DFT results

trigonal lithium silver chloride LiAgCl2 [P3m1, #156] was studied in PBE (remark: without LO-TO splitting), where its highest optical phonon frequency at Γ equals 321 cm-1.
Within MACE-MPA-0 (machine-learned potential), Hf2V3N5 [R-3m] (remark: without LO-TO splitting) is found to have a highest optical phonon frequency at Γ of 514 cm-1.
trigonal Ge3Sn [P-3m1, #164] ((0001)-plane biaxial strain: +1.6%, cell clamped out of plane) was studied in PBE (remark: without LO-TO splitting), where its highest optical phonon frequency at Γ equals 256 cm-1.
Within PBEsol, a two-dimensional structure of iron selenide FeSe (in-plane strain: +1%, biaxial) (remark: doubtful; without LO-TO splitting) is found to have a highest optical phonon frequency at Γ of 341 cm-1.
rhombohedral rubidium tin oxide Rb2Sn2O3 [R-3m, #166] (keeping the K2Sn2O3 lattice) was studied in SevenNet-0 (machine-learned potential) (remark: without LO-TO splitting), where its highest optical phonon frequency at Γ equals 596 cm-1.
Within PBE, pyrite-type MgTe2 [Pa-3] (-1.5% biaxial strain in the (111) plane) (remark: without LO-TO splitting) is found to have a highest optical phonon frequency at Γ of 224 cm-1.
Within PET-OMat-S (machine-learned potential), rhombohedral NiGeSTe [R3m, #160] (remark: without LO-TO splitting) is found to have a highest optical phonon frequency at Γ of 204 cm-1.
Within GFN1-xTB (tight binding), rhombohedral SnGe7Si2 [R3m, #160] (remark: without LO-TO splitting) is found to have a highest optical phonon frequency at Γ of 315 cm-1.
Within PET-OMAD-S (machine-learned potential), zinc blende HgSe ((001) biaxial strain, ε = -0.75%) (remark: without LO-TO splitting) is found to have a highest optical phonon frequency at Γ of 128 cm-1. Experiment gives unstrained HgSe (F-43m) a highest zone-centre phonon of 133 cm⁻¹ (90 K, Raman scattering).
zinc blende SiGe ((001) biaxial strain, ε = -1.5%) was studied in GFN1-xTB (tight binding) (remark: without LO-TO splitting), where its highest optical phonon frequency at Γ equals 343 cm-1. Measurements on Si0.5Ge0.5 (diamond-type random alloy, Fd-3m) find a highest zone-centre phonon of 490 cm⁻¹ (film, 300 K, Raman scattering).
Within PBEsol, RuCu [P4/mmm] (remark: without LO-TO splitting) is found to have a highest optical phonon frequency at Γ of 258 cm-1.
Within PBE, B1 BaS (under uniaxial strain of +2% in the [001] direction, other dimensions fixed) (remark: without LO-TO splitting) is found to have a highest optical phonon frequency at Γ of 139 cm-1. In experiments on unstrained BaS (Fm-3m), the highest zone-centre phonon is 150 cm⁻¹ (infrared reflection TO mode).